AuSe3 (space group Pnma)
functional: r2SCAN+rVV10
zz component of the Au electric-field-gradient tensor in its principal axis system: 27.7 ×10²¹ V/m²
Au quadrupolar asymmetry parameter ηQ: 0.24
Au NQCC (absolute value): 367 MHz
maximum gold nuclear quadrupole resonance (NQR) frequency: 185 MHz

berlinite (AlPO4) (space group P3121)
functional: r2SCAN
rms atomic displacement of aluminum per Cartesian direction at 0 K: 0.046 Å
rms atomic displacement of phosphorus per Cartesian direction at 0 K: 0.042 Å
rms atomic displacement of oxygen per Cartesian direction at 0 K: 0.062 Å

tetragonal yttrium oxide fluoride, substitutional vanadium on the Y site, in the growth that favours it most
functional: r2SCAN with HSE06 band edges
midgap formation energy: 1.49 eV

amorphous Zr62Nb22P10Si6
functional: r2SCAN
remark: a learned potential made the glass; the density missed its lab check
mean coordination by solid-angle shells: 12.080
mean bond length by solid-angle shells: 3.084 Å

CaAu2O4 (space group I4_1/a)
functional: r2SCAN
zz component of the Au electric-field-gradient tensor in its principal axis system: 10.6 ×10²¹ V/m²
Au quadrupolar asymmetry parameter ηQ: 0.92

Mg2Ir2Ga (space group P4/mbm)
functional: r2SCAN
Ir NQCC (absolute value): 147 MHz
maximum iridium nuclear quadrupole resonance (NQR) frequency: 79.1 MHz

SnO(SO4) (space group C2/c)
functional: r2SCAN
rms vibrational amplitude of O in the a direction at 298 K: 0.101 Å
square root of the b-axis mean-square displacement of O at 298 K: 0.115 Å
square root of the c-axis mean-square displacement (MSD) of O at 298 K: 0.109 Å

Y5AlGe2 (space group I4/mcm)
functional: r2SCAN
free-carrier plasma frequency: 1.72 eV
Fermi velocity vF (rms): 2.56 ×10⁵ m/s
λ × ρ0: 46.9 ×10⁻¹⁶ Ω m²
ħω_p,min: 1.42 eV
ωp,max: 1.85 eV
electrical resistivity times electron mean free path (ρ·λ) for transport along the best axis: 42.1 ×10⁻¹⁶ Ω m²

Mn2TaTe6 (space group C2/m)
functional: r2SCAN + spin-orbit coupling
orbital magnetic moment of manganese with spins along [−0.90 0 1]: 0.060 μB
orbital magnetic moment of tantalum with spins along [−0.90 0 1]: -0.032 μB

Sc2OBr3 (space group C2/m)
functional: r2SCAN+rVV10 shifted to the HSE06 gap
optical absorption coefficient for vertical transitions at a wavelength of 589 nm: 7.6 per μm

Ac4AuS7 (space group C2/m), 197Au Mössbauer spectroscopy
functional: r2SCAN+rVV10
ΔEQ(Au): 3.77 mm/s
zz component of the Au electric-field-gradient tensor in its principal axis system: 31.7 ×10²¹ V/m²
Au quadrupolar asymmetry parameter ηQ: 0.88

silver fluosilicate (Ag2SiF6) (space group C2/m)
functional: r2SCAN
rms vibrational amplitude of Ag in the a direction at 298 K: 0.171 Å
square root of the b-axis mean-square displacement of Ag at 298 K: 0.175 Å
square root of the c-axis mean-square displacement (MSD) of Ag at 298 K: 0.143 Å
rms vibrational amplitude of Si in the a direction at 298 K: 0.140 Å
square root of the b-axis mean-square displacement of Si at 298 K: 0.136 Å
square root of the c-axis mean-square displacement (MSD) of Si at 298 K: 0.130 Å

BaSrAu2Sb2 (space group P-3m1)
functional: r2SCAN+rVV10
Sr NQCC (absolute value): 0.360 MHz
maximum strontium nuclear quadrupole resonance (NQR) frequency: 0.060 MHz
zz component of the Au electric-field-gradient tensor in its principal axis system: 41.3 ×10²¹ V/m²
Au quadrupolar asymmetry parameter ηQ: 0.00
Au NQCC (absolute value): 547 MHz
maximum gold nuclear quadrupole resonance (NQR) frequency: 273 MHz

titanite (calcium titanosilicate) (space group C2/c), substitutional Nb on the Ti site (Nb_Ti), in the growth that favours it most
functional: r2SCAN with HSE06 band edges
remark: further charges may be stable
midgap formation energy: -1.56 eV

CoPd2 (space group Immm)
functional: r2SCAN + spin-orbit coupling
magnetocrystalline anisotropy constant: 1.38 MJ/m³
magnetic anisotropy energy (MAE): 0.36 meV per magnetic atom
anisotropy field: 4.6 T
hardness parameter κ: 1.73
upper bound on (BH)_max: 116 kJ/m³

Cs3Al2Sb3 (space group P2_1/m), Al antisite on the Sb site (Al_Sb), site 2e at 0.32 0.25 0.46
functional: DD-RSH-CAM
(+1/+2) double donor level above the valence band: 0.44 eV
(+1/+2) double donor level below the conduction band: 1.01 eV
(0/+1) donor level above the valence band: 0.54 eV
(0/+1) donor level below the conduction band: 0.92 eV
(-1/0) acceptor level above the valence band: 1.19 eV
(-1/0) acceptor level below the conduction band: 0.27 eV

ZnBeTe2 (space group Pmn2_1)
functional: r2SCAN + spin-orbit coupling
thermopower S (undoped, T = 900 K): -120 μV K⁻¹

columbite cobalt(II) niobate
functional: LDA
a: 13.581 Å
cell length b: 5.501 Å
lattice constant c: 4.952 Å
observed: a = 14.134, b = 5.702, c = 5.038 Å (orthorhombic columbite, 2.5 K, Pbcn setting, diffraction, on the paper's own axes)

RbLu(SO4)2 (space group P2/c), at 600 K
functional: r2SCAN
median mean free path of heat-carrying phonons: 3.7 nm
median phonon scattering time for heat-carrying modes: 1.9 ps

Cu2AuGe (space group Pnma)
functional: r2SCAN
zz component of the Au electric-field-gradient tensor in its principal axis system: 4.02 ×10²¹ V/m²
Au quadrupolar asymmetry parameter ηQ: 0.29
Au NQCC (absolute value): 53.2 MHz
maximum gold nuclear quadrupole resonance (NQR) frequency: 27.0 MHz

LaCo2Ga (space group Pmma)
functional: r2SCAN + spin-orbit coupling
magnetocrystalline anisotropy constant: 0.61 MJ/m³
magnetic anisotropy energy (MAE): 0.14 meV per magnetic atom

Cr3IrB3 (space group Cmcm)
functional: r2SCAN
zz component of the Ir electric-field-gradient tensor in its principal axis system: 27.0 ×10²¹ V/m²
Ir quadrupolar asymmetry parameter ηQ: 0.63
Ir NQCC (absolute value): 532 MHz
maximum iridium nuclear quadrupole resonance (NQR) frequency: 283 MHz

Sc2Ir5InSi2 (space group P4/mbm)
functional: r2SCAN
Si quadrupolar asymmetry parameter ηQ: 0.45

Bi2Sb2Te3Se3 (space group R3m), mobile electrons
functional: HSE06 + spin-orbit coupling
peak thermoelectric power factor per relaxation time at 300 K: 1.5 ×10¹⁰ W/(m K² s)
peak thermoelectric power factor per relaxation time at 600 K: 4.7 ×10¹⁰ W/(m K² s)
peak thermoelectric power factor per relaxation time at 900 K: 12 ×10¹⁰ W/(m K² s)

P4_2/mbc PdSe (001)/P-4m2 InGaAs2 (001) [zincblende (100)]
functional: r2SCAN+rVV10 with HSE06 band edges
remark: this method missed its lab check
Ec(PdSe) - Ec(InGaAs2): -0.14 eV

SrCaMgSbAs (space group Cmc21), Mg vacancy
functional: DD-RSH-CAM
(+3/+4) transition level above the valence band: 0.18 eV
(+3/+4) transition level below the conduction band: 1.52 eV

LaMgIrSi2 (space group I-4m2)
functional: r2SCAN
zz component of the La electric-field-gradient tensor in its principal axis system: -0.68 ×10²¹ V/m²
La NQCC (absolute value): 3.39 MHz
maximum lanthanum nuclear quadrupole resonance (NQR) frequency: 0.727 MHz

monoclinic ZrO2 (space group P21/c), Cl on O's site next to Sr on Zr's site
functional: HSE06
remark: the host may rearrange around Cl_O(+3); the host may rearrange around Sr_Zr(+2)
binding energy Eb (isolated defects minus complex) for Fermi level at the host's own trapped hole's level: 0.83 eV

V4Cr3Al (space group P4/mmm)
functional: r2SCAN
spin wave stiffness D: 10800 meV Å²
exchange stiffness constant Aex: 18 pJ/m

Cr2CoIr (space group Pmm2)
functional: r2SCAN
zz component of the Ir electric-field-gradient tensor in its principal axis system: -9.35 ×10²¹ V/m²
Ir quadrupolar asymmetry parameter ηQ: 0.90

I-42d MgSiAs2(001) on P-4m2 InGaP2(001) [zincblende (100)], fit 3
functional: HSE06
remark: not checked against measurements
Ev(MgSiAs2) - Ev(InGaP2): 0.11 eV
Ec(MgSiAs2) - Ec(InGaP2): 0.06 eV

SrMoF6 (space group R-3)
functional: r2SCAN+U
energy above the ground-state hull: 14 meV/atom